r2SCAN gives Cu$_2$La$_2$O$_7$Sr (I4/mmm, No. 139) a largest atomic moment of 0.68 μB, a magnetisation of 0.00 T and a lead of parallel spins over the best other order of -64 meV per magnetic atom.
HSE06 predicts that ZnBe3Te4 (Pmn21) has a calculated band gap of 2.55 eV.
HSE06 gives Ge2Si17 (Imma) a volume of 20.4 Å³ per atom.
r2SCAN+U predicts that Be$_3$Cu$_2$O$_5$ (I$\bar{4}$m2, No. 119) has an energy above competing phases of 30 meV/atom.
r2SCAN gives CoPSc (Pnma, No. 62) a largest atomic moment of 0.99 μB, a magnetisation of 0.25 T, a size of the spin polarisation at Fermi level of 13 % and a lead of parallel spins over the best other order of 29 meV per magnetic atom.
r2SCAN+rVV10 gives Ba4Fe6O12(SeO4) (I-43m) a largest atomic moment of 3.47 μB, a magnetisation of 0.00 T and a lead of parallel spins over the best other order of -501 meV per magnetic atom.
r2SCAN predicts that AlPt$_2$Sr$_2$ (Immm, No. 71) has a volume of 23.9 Å³ per atom.
RPBE gives the BFeMn (131) surface (Fmmm, No. 69) an adsorption energy of whole N2 in RPBE of -0.80 eV.
r2SCAN+rVV10 gives CaAgSF (Pccm) an energy above competing phases of 12 meV/atom.
HSE06 gives Cd$_2$HgSe$_4$Zn (I$\bar{4}$2m, No. 121) a formation energy of -0.67 eV per atom.
r2SCAN gives GaGe$_7$N$_{16}$Zn$_8$ (P1, No. 1) a formation energy of -0.30 eV per atom.
HSE06 predicts that MgFeO2 (I41/amd) has a calculated band gap of 2.91 eV.
r2SCAN predicts that Pt$_5$SeY$_3$ (Pmmn, No. 59) has a formation energy of -1.23 eV per atom.
r2SCAN+rVV10 predicts that Bi$_4$K$_3$Nb$_{14}$ (P4/mmm, No. 123) (spin-unpolarized) has a density of 6.47 g/cm³, a cohesive energy of 5.20 eV/atom and a states at Fermi level of 0.691 per eV per atom.
r2SCAN+rVV10 gives Ac$_3$P$_2$Sb (Immm, No. 71) a volume of 33.6 Å³ per atom.
r2SCAN+U predicts that Li2FeAlO4 (C2221) has a shear modulus of 41 GPa and a Young's modulus of 108 GPa.
r2SCAN predicts that HfPt$_6$Sn (R$\bar{3}$m, No. 166) has a calculated band gap of 0.00 eV.
r2SCAN gives the C$_6$N$_3$Ta$_8$ (0001) surface (P$\bar{3}$1m, No. 162) a surface energy of 1.46 J/m².
r2SCAN gives the (012) surface of Pd13Si2 (P-1) a work function of 4.84 eV.
r2SCAN+rVV10 predicts that B$_2$BaO$_4$ (Pbcn, No. 60) has a volume of 13.8 Å³ per atom. Experimentally, B2BaO4 (R3c) has a volume of 13.75 Å³/atom (98 K, diffraction).
r2SCAN gives zircon-type CaCrO$_4$ a volume of 13.6 Å³ per atom. When it is measured, the volume is 13.89 Å³/atom (diffraction).
r2SCAN predicts that AlGeRu$_2$Si (P4/mmm, No. 123) has a volume of 14.4 Å³ per atom.
r2SCAN+rVV10 gives F$_3$K$_3$NbO$_3$Tl (Aem2, No. 39) a volume of 16.9 Å³ per atom.
r2SCAN+rVV10 gives Nb$_3$Ta$_4$Te$_{14}$ (Ama2, No. 40) a net magnetic moment of 0.00 μB per atom.